First-principles data

formula & space group & system & method & remark & result & experimental value \\
\hline
BaPdP & I41md & - & PBEsol & - & volume per atom 23 Å³ per atom & - \\
Cu7Zn2Ga2 & Imm2 & (010) surface plane, 16.2 Å slab & MACE-MPA-0 (machine-learned potential) & - & surface energy σ 1.1 J/m2 & - \\
YAlN2 & P4/mmm & - & HSE06 & - & average electron effective mass 0.15 m0 & - \\
K3Ba6Bi2SbO3 & C2/m & - & LDA & doubtful: it includes the strain energy of another functional's geometry & formation enthalpy -1.7 eV per atom & - \\
B4P2AsSb & R3m & (11-20) surface plane, 5.1 Å slab & vdW-DF2 & - & computed band gap 0.0 eV & - \\
thortveitite-type lutetium disilicate & - & point defect Ta(Lu), dopant: Ta, 25% & DD-r2SCANH & - & computed largest energy gap near the Fermi level 4.427 eV; computed HOMO-LUMO gap 3.362 eV; net spin magnetisation per cell 2 μB; maximum spin magnetic moment on a single atom 1.091 μB & undoped Lu2Si2O7 (C2/m): optical gap 7.15 eV (10 K, exciton peak in synchrotron VUV luminescence excitation) \\
ytterbium vanadate & I41/amd & (110) surface plane, 7.4 Å slab & r2SCAN & 4f levels left out; 4f moments left out & maximum spin magnetic moment on a single atom 0.000 μB & - \\
YAg5 & F-43m & - & MS1 & - & density of states within about 0.4 eV of the Fermi energy 0.492 states/eV per atom & - \\
MgNiP & P63/mmc & - & rVV10 & - & density of states within about 0.4 eV of the Fermi energy 0.475 states/eV per atom & - \\
Sc6GeAs2Te3 & P-1 & neutral point defect V(Sc) (next to 3 As and 3 Te), 36-atom cell, chemical potentials of the pure elements & optB88-vdW & doubtful: it includes the strain energy of another functional's geometry & ΔE_f 2.1 eV & - \\
Y2Co5Ni5 & Pmmm & point defect Pt(Ni) (next to 4 Co and 4 Ni), 1 out of 10 & PBEsol & - & substitution energy -0.8 eV & - \\
Li2BrI & Cm & (010) surface, 4.3 Å film & HISS & - & ionisation energy 8.0 eV & - \\
RbLuO2 & P63/mmc & (11-20) surface plane, 5.1 Å slab & r2SCAN & - & ionisation energy 3.0 eV & - \\
SrMg2P2O8 & P-3 & (10-11) surface plane, 11.8 Å slab & rMS-RPBEl & - & EA 1.3 eV & - \\
Pd2AgCu5 & I4/mmm & - & r2SCAN & - & density of states within about 0.4 eV of the Fermi energy 0.316 states/eV per atom & - \\
BaCa2Mg & P4/mmm & - & PBEsol+D3 & - & computed band gap 0.0 eV & - \\
InGa2N2As & Imm2 & neutral point defect V(Ga) (next to 4 N), 30-atom cell, chemical potentials of the pure elements & r2SCAN+SOC & doubtful: it includes the strain energy of another functional's geometry & ΔE_f 2.1 eV & - \\
GaAl6As7 & R3 & - & r2SCAN & - & unit-cell parameter a 10.62 angstrom; c 9.832 angstrom & - \\
PtAg3Zn4 & P4/mmm & (110) surface plane, 10.2 Å slab & LDA & doubtful: it includes the strain energy of another functional's geometry & surface energy σ 1.5 J/m2 & - \\
K2IrCl2Br4 & C2/m & - & r2SCAN & - & shortest nearest-neighbor distance 2.321 angstrom & - \\
IrPTe & P213 & - & LDA & - & average electron effective mass 0.64 m0 & - \\
Zn3PBrI2 & Pm & - & HSE06 & - & computed largest energy gap near the Fermi level 2.720 eV; computed HOMO-LUMO gap 2.720 eV & - \\
Pt3S4Te2 & C2/m & (110) surface plane, 11.3 Å slab & r2SCAN & - & density of states within about 0.2 eV of the Fermi energy 0.349 states/eV per atom & - \\
Zr6InC & R-3 & (11-20) surface plane, 12.8 Å slab & MGGAC & - & density of states within about 0.2 eV of the Fermi energy 0.925 states/eV per atom & - \\
Ir2CuAl4 & R-3m & (10-11) surface plane, 10.8 Å slab & r2SCAN & - & average nearest-neighbor distance 2.461 angstrom; slab thickness d between the centres of the outermost atoms 9.829 angstrom; shortest nearest-neighbor distance 2.369 angstrom & - \\
CsCl-type ScPt & - & (110) surface plane, 9.2 Å slab & r2SCAN+SOC & doubtful: it includes the strain energy of another functional's geometry & surface energy σ 1.2 J/m2 & - \\
Mo7Ni & Im-3m & neutral point defect V(Mo) (next to 8 Mo), 32-atom simulation cell & PBEsol & doubtful: the average over energy may be far from the value at the Fermi level itself, and can even change the other way & density of states within about 0.4 eV of the Fermi energy 0.967 states/eV per atom & - \\
Fr4HfTe4 & I-42m & (110) surface plane, 5.5 Å slab & r2SCAN & - & computed minimum vertical band gap 2.207 eV & - \\
TiPd4Ni3Ge4 & P-42m & - & MACE-MPA-0 (machine-learned potential) & - & volume per atom 15 Å³ per atom & - \\
K2HgSnSe4 & I-42m & (001) surface plane, 10.4 Å slab & HSE06 & - & surface energy σ 0.6 J/m2 & - \\
CaPbSn2O6 & Amm2 & neutral point defect V(O) (site 2 of 4), 30-atom cell, chemical potentials of the pure elements & SevenNet-l3i5+D3(BJ) (machine-learned potential) & - & ΔE_f 3.3 eV & - \\
RbCrSe2 & R-3m & - & PBEsol & - & average electron effective mass 0.35 m0 & - \\